First-principles data

Ga2 Ge1 Mg1 O6 (R3) by r2SCAN meta-GGA -> density 5.725 g/cm³, mean distance to the nearest neighbour 1.907 Å, lattice constant a 4.976 Å, lattice constant c 13.49 Å, mean distance from the Ge site to its 6 nearest neighbours 1.906 Å
gamma-Ge3N4 (Fd-3m), -1% uniaxial strain along [001] by r2SCAN meta-GGA -> computed smallest direct gap 2.611 eV
I1 O3 Rb1 (Pmn2_1) by HSE06 hybrid DFT -> computed band gap 3.35 eV [measured: I1 O3 Rb1 (R3m): band gap 4.0 eV (powder)]
C1 Hf1 Si1 Zr1 (Pmn2_1) by r2SCAN meta-GGA (remark: doubtful: it includes the strain energy of another functional's geometry) -> formation energy -0.53 eV per atom
As3 P1 Ru2 (Pm) by PBEsol+DMFT -> largest lasting moment of a d shell in the paramagnet 0.012 μB, largest instantaneous moment of a d shell 1.418 μB
Mg2Mn2S3Se (R3m) by PET-OMat-S (machine-learned potential) (remark: not the ground state) -> formation energy -0.95 eV per atom
H6 K1 Ru1 Y1 (F-43m) by N12 -> formation energy -0.25 eV per atom
O2 Te1 (C2), P = 6 GPa by HSE06 hybrid DFT -> computed band gap 4.10 eV [measured: O2 Te1 (P41212) at ambient pressure: band gap 3.58 eV (powder, 295 K, diffuse reflectance)]
As4 Nb1 Ta3 (C2) by r2SCAN meta-GGA -> mean distance from Nb to its 6 nearest neighbours 2.621 Å, mean distance from Ta to its 6 nearest neighbours 2.620 Å
Al3 As1 In2 P4 (R3m) by r2SCAN meta-GGA -> hole mass (harmonic mean over directions) 0.303 m_e
H4 Sn1 (C2/c), P = 8 GPa by r2SCAN+rVV10 -> lowest optical phonon at the zone centre (negative if imaginary) 65.08 cm⁻¹
K3 O4 Pd2 Rb1 (Cm) by SevenNet-l3i5+D3(BJ) (machine-learned potential) -> formation energy -1.09 eV per atom
Ga1 O6 Y3 (Cmc2_1), P = 12 GPa by HSE06 hybrid DFT -> computed band gap 5.74 eV [measured: Ga1 O6 Y3 (Cmc21) at ambient pressure: band gap 5.49 eV (powder, UV-visible absorption)]
AgHg2InSe3S (Cm) by r2SCAN+SOC -> formation energy -0.41 eV per atom
C6 Mo3 Si2 Ti1 (P3m1), +0.75% uniaxial strain parallel to [0001] by HISS+SOC -> density of states within about 0.4 eV of the Fermi level 0.277 states/eV per atom, energy relative to the unstrained cell 0.802 meV/atom, uniaxial stress, positive in tension 2.691 GPa
Cr2 N1 O1 Sc4 Zr2 (I4/mmm) by PET-OMat-S (machine-learned potential) -> volume 17.8 Å³ per atom